DFT results

cervantite (SbO$_{2}$) (with r2SCAN cell and atomic positions) was studied in diffusion Monte Carlo, where its cohesive energy equals 4.33 eV per atom. As measured, SbO2 (phase not stated) has a cohesive energy of 4.1853 eV per atom (0 K).
Within r2SCAN+D3, cubic KTaO$_{3}$ is found to have a bulk modulus of 213 GPa. When it is measured, the bulk modulus is 235 GPa (cubic perovskite, adiabatic).
BaH2 (space group Pnma) was studied in r2SCAN0, where its energy of formation equals -0.69 eV per atom. Measurements on it find a formation enthalpy of -0.5925 eV/atom (orthorhombic, 298 K).
Within LAK, Na$_{2}$ZnGe$_{2}$Se$_{6}$ (space group I4/mcm) is found to have a lattice constant a of 7.967 Å and a lattice constant c of 19.163 Å. When Na2ZnGe2Se6 (I4/mcm) is measured, a = 7.757, c = 18.734 Å (293 K, diffraction).
MnP-type CrAs was studied in revTPSS, where its energy of formation equals -0.24 eV per atom.
Within DFT (PBEsol), CdCl2 (space group R-3m) is found to have a lattice constant a of 3.819 Å and a lattice constant c of 18.755 Å. As measured, it has a = 3.845, c = 17.457 Å (CdCl2 type).
Within HSEsol, hexagonal close-packed Lu is found to have a lattice constant a of 3.486 Å and a lattice constant c of 5.594 Å. Measurements on it find a = 3.51, c = 5.55 Å (hcp, 298 K).
Within DD-r2SCANH with spin-orbit coupling, monoclinic GaTe (r2SCAN+rVV10 optimized structure) is found to have a theoretical band gap of 1.79 eV. Measurements on it find a band gap of 1.8 eV (layered, 0 K).
Within G0W0@HSE06, paraelectric SbSI (r2SCAN+rVV10 optimized structure) is found to have a theoretical band gap of 2.59 eV. In experiments on it, the optical gap is 1.95 eV (paraelectric, 300 K, optical absorption edge).
Within r2SCAN meta-GGA, L12 Fe$_{3}$Pt (space group Pm$\bar{3}$m) is found to have a lattice constant a of 3.746 Å. In the lab, it shows a = 3.73 Å (L1_2, ordered, below 850 C).
Within PBE+D3, SnNb$_{2}$O$_{6}$ (space group C2/c) is found to have a volume of 13.1 Å³ per atom. Measurements on SnNb2O6 (C2/c) find a volume of 12.87 Å³/atom (diffraction).
Within BEEF-vdW, cubic Dy$_{2}$O$_{3}$ is found to have a volume of 15.4 Å³ per atom. As measured, it has a volume of 15.01 Å³/atom (diffraction).